Calculated properties

tetragonal TiZrBa$_2$O$_6$ (P4/mmm, #123), (001) biaxial strain, ε = +2%; PBE; strain energy 10.39 meV/atom; average in-plane stress (tensile positive) 5.790 GPa
hexagonal AlY$_5$P$_6$ (P$\bar{6}$m2, #187); PBEsol; density ρ 3.500 g/cm³; average nearest-neighbor distance ⟨d$_{NN}$⟩ 2.667 Å; a 4.686 Å; c-axis lattice parameter 16.40 Å; average of the 5 shortest interatomic distances from the P site 2.717 Å
SrPdZnGe2 (I-4m2); PET-OMat-S (machine-learned potential) (remark: without LO-TO splitting); highest phonon wavenumber at q = 0 (without LO–TO splitting) 195 cm⁻¹
cubic RuSnBa$_2$O$_6$ (Fm$\bar{3}$m, #225); PBEsol; softest optical mode frequency at q = 0 (negative if unstable) 52.13 cm⁻¹
Ge$_2$SbScSe$_5$, two-dimensional crystal; PBEsol; calculated direct band gap 0.699 eV
YVO3 (Pm-3m); PBE (remark: not the ground state); softest optical mode frequency at q = 0 (negative if unstable) -113.8 cm⁻¹
LaLuSc2O6 (P-3m1); r2SCAN; hole effective mass (harmonic mean over directions) 1.944 m_0
beta-quartz SiO$_2$; PBEsol; a 5.080 Å; c-axis lattice parameter 5.559 Å; density ρ 2.409 g/cm³; average nearest-neighbor distance ⟨d$_{NN}$⟩ 1.615 Å [expt.: a = 5.01, c = 5.47 Å (β-quartz, high-temperature phase), density = 2.533 g/cm³ (β-quartz)]
MoS$_2$, two-dimensional crystal; PBE (remark: without LO-TO splitting); highest phonon wavenumber at q = 0 (without LO–TO splitting) 457 cm⁻¹
tetragonal PtNi (I4$_1$/amd, #141); LAK; D(E) averaged from about 0.2 eV below to about 0.2 eV above E$_F$ 0.942 states/eV per atom; average v$_F$ 3.177 10⁵ m/s; spin polarization P close to the Fermi level -71.28 %; largest on-site spin moment 0.993 μ_B [expt.: Ni0.5Pt0.5 (alloy, Fm-3m): ordered moment = 0.28 μB (for Ni, magnetic diffuse neutron scattering)]
monoclinic Ti$_2$SrBaO$_6$ (Pm, #6), (001) biaxial strain, ε = -1.2%; r2SCAN; hole effective mass (harmonic mean over directions) 1.287 m_0
rhombohedral GaY$_4$Sb (R$\bar{3}$m, #166); PET-MAD-S 1.6 (machine-learned potential) (remark: without LO-TO splitting); highest phonon wavenumber at q = 0 (without LO–TO splitting) 173 cm⁻¹
cubic ZnMg$_3$O$_4$ (Pm$\bar{3}$m, #221); HSE06; calculated band gap E$_g$ 4.14 eV
monoclinic Cd$_5$PbSe$_5$Te (Cm, #8); PBEsol; average of the 4 shortest interatomic distances from the Pb site 2.892 Å
monoclinic ZrHfCl$_8$ (P2, #3); LDA (remark: doubtful: it includes the strain energy of another functional's geometry); ΔE$_f$ -2.00 eV per atom
rhombohedral Co$_2$Te$_3$ (R$\bar{3}$, #148); PBE; V/N 20.8 Å^3/atom
tetragonal RuHfSr$_2$O$_6$ (P4/mmm, #123); PBE; ΔE$_f$ -2.52 eV per atom
Mg4ZnO5 (R-3m), +3% biaxial strain in the (10-10) plane; PBE; strain component in the direction normal to (10$\bar{1}$0) -1.531 %
AgF, two-dimensional crystal; r2SCAN; VBM depth below vacuum 5.69 eV
rhombohedral Ru$_4$GeSn$_3$ (R3, #146); PET-MAD-S 1.6 (machine-learned potential); ΔE$_f$ -0.05 eV per atom
rhombohedral Cr$_2$Te$_3$ (R$\bar{3}$, #148); r2SCAN+rVV10; calculated band gap E$_g$ 0.00 eV
rhombohedral AuSbO$_2$ (R$\bar{3}$m, #166), at a pressure of 2.5 GPa; MACE-MPA-0 (machine-learned potential); V/N 17.1 Å^3/atom
trigonal As$_4$SeS (P$\bar{3}$m1, #164); r2SCAN+D3(BJ); density ρ 5.274 g/cm³; average nearest-neighbor distance ⟨d$_{NN}$⟩ 2.528 Å; a 3.626 Å; c-axis lattice parameter 22.71 Å; average of the 6 shortest interatomic distances from the As site 2.809 Å
cubic Zn$_3$As$_2$ (Ia$\bar{3}$, #206), (001) biaxial strain, ε = +2%; PBE; strain energy 3.504 meV/atom; average in-plane stress (tensile positive) 1.373 GPa
Ca2RhVO6 (P4/mmm); PBE; calculated band gap E$_g$ 0.00 eV
tetragonal Sn$_2$HfBa$_3$O$_9$ (P4/mmm, #123); PBE; density ρ 7.302 g/cm³; average nearest-neighbor distance ⟨d$_{NN}$⟩ 2.266 Å; a 4.199 Å; c-axis lattice parameter 12.54 Å; average of the 5 shortest interatomic distances from the Sn site 2.095 Å
orthorhombic NbBiO$_4$ (Cmmm, #65); MACE-MPA-0 (machine-learned potential); V/N 14.7 Å^3/atom [expt.: NbBiO4 (P-1): volume = 13.55 Å³/atom (diffraction)]
cubic PdSe (Fm$\bar{3}$m, #225); LDA; D(E) averaged from about 0.2 eV below to about 0.2 eV above E$_F$ 0.564 states/eV per atom; average v$_F$ 9.617 10⁵ m/s
W4S3Se5 (P3m1), P3m1 order with 25% unlike pairs; PBE+D3(BJ); density ρ 8.978 g/cm³; average nearest-neighbor distance ⟨d$_{NN}$⟩ 2.483 Å; a 3.231 Å; c-axis lattice parameter 25.09 Å
alpha-Sn (Fd$\bar{3}$m, #227); rSCAN; D(E) averaged from about 0.2 eV below to about 0.2 eV above E$_F$ 0.033 states/eV per atom; Voigt–Reuss–Hill shear modulus 24.94 GPa; Young's modulus (Voigt–Reuss–Hill average) 62.57 GPa; elastic stiffness constant C$_{11}$ 66.24 GPa; elastic stiffness constant C$_{12}$ 30.64 GPa; elastic stiffness constant C$_{44}$ 31.26 GPa [expt.: C11 = 69 GPa (gray tin, 300 K), C12 = 29 GPa (diamond), C44 = 36.2 GPa (gray tin, 300 K); Sn (I41/amd): Young's modulus = 53.94 GPa (polycrystal, 298 K); Sn (tetragonal, I41/amd): shear modulus = 18 GPa (298 K)]
vacancy-ordered double perovskite SnCs$_2$Cl$_6$, +2.4% (001) biaxial strain, out-of-plane dimension fixed; r2SCANh; calculated direct band gap 4.011 eV [expt.: unstrained SnCs2Cl6 (vacancy-ordered double perovskite, Fm-3m): band gap = 3.9 eV]
RuCoAl (Cmcm); SevenNet-0 (machine-learned potential); V/N 12.7 Å^3/atom